We ran HSE06@PBE on ordered LiTa$_{0.5}$Nb$_{0.5}$O$_3$ (010) (space group #38) (6.6-Å-thick slab) and found that its E$_{vac}$ − E$_{VBM}$ is 9.03 eV.
When a film, in (110) orientation, of indium nitride (approximately 11 Å thick, with Sc on the outermost In sites) is calculated with LAK, the E$_{vac}$ − E$_{VBM}$ is 3.72 eV.
When ordered AlP$_{0.5}$As$_{0.5}$ (11$\bar{2}$0) (space group #156) (11.9-Å-thick slab) is calculated with r2SCAN meta-GGA, the E$_{vac}$ − E$_{VBM}$ is 5.77 eV.
When ordered Hf$_{0.5}$Ti$_{0.5}$O$_2$ (100) (space group #119) (7.8-Å-thick slab) is calculated with DFT-LDA, the E$_{vac}$ − E$_{VBM}$ is 7.21 eV.
When yttrium niobate (001) (space group #4) (5.3-Å-thick slab) is calculated with GGA-PBEsol, the E$_{vac}$ − E$_{VBM}$ is 3.62 eV.
When a two-dimensional crystal of chromium sulfide bromide (space group #59) (1L) is calculated with MS2, the E$_{vac}$ − E$_{VBM}$ is 6.61 eV.
We ran vdW-DF-C09 on a sheet of α-PtO2 (space group P-3m1) (4 layers) and found that its E$_{vac}$ − E$_{VBM}$ is 7.18 eV.
When a two-dimensional crystal of ordered SnSe$_{1.5}$S$_{0.5}$ is calculated with GGA-PBE, the E$_{vac}$ − E$_{VBM}$ is 6.02 eV.
We ran rev-vdW-DF2 on a two-dimensional crystal of ordered W$_{0.5}$Mo$_{0.5}$O$_2$ and found that its E$_{vac}$ − E$_{VBM}$ is 6.77 eV.
Measurements on the (110) surface of InP (F-43m) find an ionisation energy of 5.85 eV ((110) face, photoemission). When zinc-blende indium phosphide (110) (16.6-Å-thick slab) is calculated with vdW-DF2, the E$_{vac}$ − E$_{VBM}$ is 5.36 eV.
When the (110) surface of K2MgMnF6 (space group C2/m) (12.4 Å film) is calculated with HSE03, the E$_{vac}$ − E$_{VBM}$ is 5.24 eV.
We ran DFT-LDA on ordered AlP$_{0.6}$As$_{0.4}$ (11$\bar{2}$0) (space group #160) (4.0-Å-thick slab) and found that its E$_{vac}$ − E$_{VBM}$ is 5.94 eV.
We ran GGA-PBEsol on InO$_3$Sc (11$\bar{2}$0) (space group #156) (6.7-Å-thick slab) and found that its E$_{vac}$ − E$_{VBM}$ is 5.25 eV.
We ran GGA-PBE on the (11-20) surface of Hg2ZnS2Se (space group P3m1) (10.4 Å film) and found that its E$_{vac}$ − E$_{VBM}$ is 5.56 eV.
We ran GGA-PBEsol on Al$_2$Ga$_2$GeO$_8$ (001) (space group #12) (22.9-Å-thick slab) and found that its E$_{vac}$ − E$_{VBM}$ is 6.76 eV.
We ran HSE06 hybrid DFT on a two-dimensional crystal of ordered GeAs$_{0.5}$P$_{0.5}$ and found that its E$_{vac}$ − E$_{VBM}$ is 5.82 eV.
When Al$_2$As$_2$InSb (100) (space group #44) (4.2-Å-thick slab) is calculated with DFT-LDA, the E$_{vac}$ − E$_{VBM}$ is 5.33 eV.
We ran HSE06@PBE on a two-dimensional crystal of ordered Hf$_{0.5}$Zr$_{0.5}$Se$_2$ (space group #12) (1L) and found that its E$_{vac}$ − E$_{VBM}$ is 6.02 eV.
We ran GGA-PBE on Cd$_2$SeTe$_2$Zn (010) (space group #44) (6.5-Å-thick slab) and found that its E$_{vac}$ − E$_{VBM}$ is 5.06 eV.
We ran PBEsol+D3 on ordered Ga$_{0.5}$Al$_{0.5}$Sb (11$\bar{2}$0) (space group #160) (8.8-Å-thick slab) and found that its E$_{vac}$ − E$_{VBM}$ is 4.63 eV.
When a two-dimensional crystal of Br$_2$InSb$_4$ScSe$_8$ is calculated with GGA-PBEsol, the E$_{vac}$ − E$_{VBM}$ is 5.47 eV.
When ordered Hf$_{0.5}$Zr$_{0.5}$O$_2$ (001) (space group #4) (15.6-Å-thick slab) is calculated with HSE06@PBE, the E$_{vac}$ − E$_{VBM}$ is 5.74 eV.
We ran PBE+D3(BJ) on Ca$_2$F$_6$Sr (100) (space group #139) (3.9-Å-thick slab) and found that its E$_{vac}$ − E$_{VBM}$ is 7.18 eV.
We ran GGA-PBEsol on ordered Sn$_{0.5}$Ge$_{0.5}$O$_2$ (010) (space group #65) (9.8-Å-thick slab) and found that its E$_{vac}$ − E$_{VBM}$ is 7.19 eV.